Computed values

Compound	Space group	Functional	Cell volume per atom [Å³/atom]	experiment
barium titanium vanadium oxide (Ba2TiVO6)	P4/mmm, tetragonal	SevenNet-l3i5 (machine-learned potential)	13.0	-
ordered Si0.25Ge0.75	P-6m2, hexagonal	GFN1-xTB (tight binding)	23.7	-
rock-salt hafnium carbide	Fm-3m, cubic	GGA-PBEsol	12.2	-
calcite-type indium borate	-	SevenNet-l3i5 (machine-learned potential)	10.9	volume = 10.36 Å³/atom (296 K, diffraction)